crystal	symmetry	system	method	remark	EA [eV]	observed
(011)-oriented orthorhombic NaNb$_3$O$_8$ surface	Ibam, no. 72	terminated by O over O and 2 O, from the bulk band edges	HSE	-	4.67	-
(010)-oriented monoclinic Ba$_2$CaUO$_6$ surface	P2$_1$/c, no. 14	terminated by O over O and Ba$_2$CaUO$_2$, from the bulk band edges	HSE	-	2.51	-
Sr2FeUO6	P21/c	(010) surface, ending in O over O, from the bulk band edges	HSE	-	3.37	-
Rb2GeB4O9	P21	(100) surface, ending in O (out of BO) over B, O, O, BO, O, 2 O, BO, B (out of BO) and Rb3Ge2O2, from the bulk band edges	r²SCAN	-	1.62	-
(010)-oriented orthorhombic BaSbO$_2$Cl surface	Cmcm, no. 63	terminated by a half layer of Cl over Ba, from the bulk band edges	HSE	-	2.37	-
(20-1)-oriented monoclinic Sr$_2$Co(BO$_3$)$_2$ surface	C2/m, no. 12	terminated by O over B, from the bulk band edges	HSE	-	2.42	-
(110)-oriented monoclinic CaSb$_2$F$_8$ surface	C2/m, no. 12	terminated by F over F and Sb, from the bulk band edges	HSE	-	1.17	-
(201)-oriented melilite-type Y$_2$Be$_2$GeO$_7$ surface	-	terminated by a half layer of O over a half layer of O and O, from the bulk band edges	HSE	-	1.24	-
(010)-oriented orthorhombic SrZrO$_3$ surface	Cmcm, no. 63	terminated by Sr$_2$O$_2$ over O, from the bulk band edges	HSE	-	-0.03	-
(001)-oriented monoclinic C$_{12}$H$_{10}$N$_2$O$_4$SZn surface	C2/c, no. 15	terminated by H over C, from the bulk band edges	HSE	-	3.17	-
Ba4Ta2O9	P63/m	(10-10) surface, ending in 2 Ba (out of Ba2Ta2) over 2 O, O, O, 2 Ta (out of Ba2Ta2) and 2 O, from the bulk band edges	HSE	-	-0.78	-
Ca4Mn2O7	Cmce	(201) surface, ending in CaO over 2 O, Ca, Mn and O, from the bulk band edges	r2SCAN+U	-	1.29	-
(001)-oriented monoclinic C$_4$H$_3$KN$_2$O$_4$ surface	C2/c, no. 15	terminated by H over CO, from the bulk band edges	r2SCAN+rVV10	-	2.90	-
(10-11)-oriented rhombohedral In$_7$Te$_{10}$ surface	R32, no. 155	terminated by InTe$_{0.5}$ (out of In$_2$Te$_2$) over InTe$_2$, In, Te, In, 2 Te, In, In, Te, Te, Te, Te, Te, In, In, 2 Te, In, Te, In, InTe$_2$, In$_2$Te$_2$ and Te, from the bulk band edges	r2SCAN+rVV10	-	3.86	-
(112)-oriented tetragonal MgBeSn$_2$P$_4$ surface	I-4, no. 82	terminated by P (out of 3 P) over P, from the bulk band edges	HSE	-	3.87	-
(010)-oriented orthorhombic GeSe$_2$ surface	Fdd2, no. 43	terminated by a half layer of Se over Ge, from the bulk band edges	HSE	-	4.47	-
(103)-oriented tetragonal LiErO$_2$ surface	I4$_1$/amd, no. 141	terminated by Li over O and O, from the bulk band edges	HSE	4f levels left out	0.30	-
Ir3Si5	P21/c	(10-1) surface, ending in 4 Si over Ir, from the bulk band edges	HSE	-	3.69	-
(10-11)-oriented 21R-SiC surface	R3m, no. 160	terminated by Si over C, Si, C and Si, from the bulk band edges	r²SCAN	-	3.69	SiC (6H, P63mc): electron affinity 3.8 eV
TiNb3O6	R-3	(11-20) surface, ending in O over O (out of NbO2), NbO (out of NbO2) and NbO, from the bulk band edges	r2SCAN+U	-	4.49	-
(11-22)-oriented trigonal SrSnTeO$_6$ surface	P312, no. 149	terminated by O over O, from the bulk band edges	r²SCAN	-	4.19	-
(103)-oriented chalcopyrite CuBS$_2$ surface	-	terminated by S over B, from the bulk band edges	HSE	-	3.99	-
(110)-oriented cubic LiSbF$_4$ surface	P2$_1$3, no. 198	terminated by SbF over F, from the bulk band edges	HSE	-	1.74	-
(0001)-oriented rhombohedral Ba$_2$La$_2$ZnW$_2$O$_{12}$ surface	R-3, no. 148	terminated by Ba over 3 O, from the bulk band edges	r²SCAN	-	0.94	-
(10-10)-oriented trigonal Ba$_2$InRuO$_6$ surface	P-3m1, no. 164	terminated by BaO (out of Ba$_2$InRuO) over 2 O, BaInRu (out of Ba$_2$InRuO) and O, from the bulk band edges	r²SCAN	-	2.49	-
(101)-oriented orthorhombic Rb$_2$O$_2$ surface	Immm, no. 71	terminated by Rb over 2 O, from the bulk band edges	HSE	The ionisation energy lies outside the usual range, so it may be wrong	-0.84	-
(100)-oriented tetragonal BiF$_5$ surface	I4/m, no. 87	terminated by F over F, from the bulk band edges	HSE	-	8.09	-
AgZnGaTe3	Cm	(010) surface, ending in AgZnGaTe3 over AgZnGaTe3, from the bulk band edges	r2SCAN+rVV10	-	4.34	-
CaSn2O3	Pnma	(010) surface, ending in Sn over O, from the bulk band edges	HSE	-	3.04	-
CaCu2F9	P321	(01-11) surface, ending in F over F and F, from the bulk band edges	r²SCAN	The work function lies outside the usual range, so it may be wrong; The electron affinity lies outside the usual range, so it may be wrong	9.17	-
(100)-oriented rutile-type CaCl$_2$ surface	-	terminated by Cl over Ca, from the bulk band edges	r2SCAN+rVV10	-	2.38	-
(110)-oriented cubic ZnTe surface	-	terminated by ZnTe over ZnTe, from the bulk band edges	r2SCAN+rVV10	-	3.53	ZnTe (F-43m): electron affinity 3.53 eV